{"formula": "BaNiSn3", "sg": "I4mm", "case": "(001) biaxial strain, ε = -1%", "xc": "r2SCAN", "lowest optical phonon at the zone centre (negative if imaginary) [cm⁻¹]": 77.60}
{"formula": "K3ScCl6", "sg": "R-3", "case": "+0.8% uniaxial strain along [0001]", "xc": "r2SCAN", "calculated smallest direct gap [eV]": 4.716}
{"formula": "Y2Pd2Ge", "sg": "Immm", "case": "lattice fixed to that of La2Pd2Ge", "xc": "SCAN", "density of states within about 0.2 eV of the Fermi level [states/eV per atom]": 0.535}
{"formula": "NbCu2", "sg": "P6/mmm", "case": "lattice fixed to that of NbAu2", "xc": "PBEsol", "density of states within about 0.2 eV of the Fermi level [states/eV per atom]": 0.417, "mean Fermi velocity [10⁵ m/s]": 3.921, "Drude plasma energy (mean over directions) [eV]": 3.903, "Drude plasma energy (in the basal plane) [eV]": 2.084, "Drude plasma energy (along c) [eV]": 6.083, "resistivity times mean free path, ρλ (mean over directions) [10⁻¹⁶ Ω m²]": 19.78}
{"formula": "RhPd", "sg": "P-6m2", "case": "lattice fixed to that of PtPd", "xc": "r2SCAN", "net magnetic moment [μB/atom]": 0.9}
{"formula": "MnTiF6", "sg": "Fm-3m", "case": "uniaxial strain ε = -2% along [111]", "xc": "LAK", "largest spin moment on one atom [μB]": 4.612}
{"formula": "Sc6Sn2O", "sg": "Fm-3m", "xc": "PET-OMAD-S (machine-learned potential)", "longitudinal speed of sound in a polycrystal [km/s]": 5.260, "transverse speed of sound in a polycrystal [km/s]": 2.920, "elastic Debye temperature [K]": 361.8}
{"formula": "ScSbO4", "sg": "Cmmm", "case": "uniaxial strain ε = -1.6% along [010]", "xc": "LMBJ", "calculated smallest direct gap [eV]": 3.403}
{"formula": "ordered YGa1.5Al1.5", "sg": "Pmmm", "xc": "LDA", "formation energy [eV/atom]": -0.5}
{"formula": "zincblende CoN", "case": "at 9 GPa", "xc": "vdW-DF", "density of states within about 0.2 eV of the Fermi level [states/eV per atom]": 0.751, "mean Fermi velocity [10⁵ m/s]": 4.862}
{"formula": "SnGeSi", "sg": "P-3m1", "xc": "r2SCAN", "volume [Å³/atom]": 26}
{"formula": "3R-MoTe2", "xc": "r2SCAN+rVV10+SOC", "formation energy [eV/atom]": -0.3, "lab value": "MoTe2 (P21/m): formation enthalpy = -84 kJ/mol (powder, 298.15 K, quoted from O'Hare and Hope)"}
{"formula": "MoRh2", "sg": "Immm", "xc": "MACE-MPA-0 (machine-learned potential)", "volume [Å³/atom]": 15}
{"formula": "Zn2FeH6", "sg": "Fm-3m", "xc": "r2SCAN", "mean electron effective mass [m_e]": 0.78}
{"formula": "Na3As", "sg": "Pm-3m", "xc": "HSE06", "formation energy [eV/atom]": -0.3, "lab value": "Na3As (P63/mmc): formation enthalpy = -217.7 kJ/mol"}
{"formula": "ScHfRuPt", "sg": "F-43m", "xc": "r2SCAN", "density of states within about 0.2 eV of the Fermi level [states/eV per atom]": 0.676, "mean Fermi velocity [10⁵ m/s]": 4.831, "Drude plasma energy (mean over directions) [eV]": 5.436, "resistivity times mean free path, ρλ (mean over directions) [10⁻¹⁶ Ω m²]": 9.959}
{"formula": "La5YAu4Li2", "sg": "I4mm", "xc": "r2SCAN", "formation energy [eV/atom]": -0.6}
{"formula": "MgAcGeBr", "sg": "R-3m", "case": "at 1 GPa", "xc": "DD-PBE0", "calculated band gap [eV]": 1.4}
{"formula": "Ta5NbCN2", "sg": "P3m1", "xc": "SCAN", "formation energy [eV/atom]": -0.8}
{"formula": "BaCN2", "sg": "R-3m", "case": "(0001) biaxial strain, ε = +0.5%", "xc": "G0W0+BSE", "binding energy of the lowest direct exciton [eV]": 1.343, "energy of the lowest bright exciton [eV]": 4.962, "refractive index at 589 nm with excitons": 1.873}
{"formula": "La4Sc2O9", "sg": "P-3m1", "xc": "PBEsol", "formation energy [eV/atom]": -3.4}
{"formula": "CaNiSiGe2", "sg": "I4mm", "case": "lattice fixed to that of CaPtSiGe2", "xc": "PBEsol", "calculated band gap [eV]": 0.0}
{"formula": "Sn2OFBr", "sg": "Cmme", "case": "under +5.4% shear between [010] and [001]", "xc": "DSH", "calculated smallest direct gap [eV]": 3.108}
{"formula": "HfZr3SSe7", "sg": "P3m1", "xc": "TM", "mean electron effective mass [m_e]": 0.53}
{"formula": "HfZr2In9", "sg": "Fmmm", "xc": "PET-OMat-S (machine-learned potential)", "shear modulus (Hill average) [GPa]": 37.79, "Young's modulus (Hill average) [GPa]": 94.29, "highest zone-centre vibration of the computed cell [cm⁻¹]": 175.4, "energy of mixing from ZrIn3 and HfIn3 in the I4/mmm structure [meV/atom]": 1.657, "Poisson's ratio (Hill average)": 0.248, "longitudinal speed of sound in a polycrystal [km/s]": 3.651}
{"formula": "BaAgZn6", "sg": "P4/mmm", "xc": "PET-OMat-S (machine-learned potential)", "volume [Å³/atom]": 21}
{"formula": "CoNi", "sg": "R-3m", "xc": "CHGNet 0.3.0 (machine-learned potential)", "remark": "without LO-TO splitting", "highest zone-center phonon frequency [cm-1]": 249}
{"formula": "Ba2In", "sg": "I4/mcm", "xc": "HSE06", "volume [Å³/atom]": 50}
{"formula": "Cr2W", "sg": "Fmmm", "xc": "HSE06", "volume [Å³/atom]": 13}
{"formula": "ZnAlBiTe", "sg": "R3m", "xc": "PBEsol", "volume [Å³/atom]": 30}
{"formula": "Pb3Hg3Se5Te", "sg": "P3m1", "xc": "r2SCAN", "volume [Å³/atom]": 35}
{"formula": "Li2TlGaTe4", "sg": "I-4", "case": "-2% uniaxial strain along [001]", "xc": "r2SCAN0", "calculated smallest direct gap [eV]": 2.532}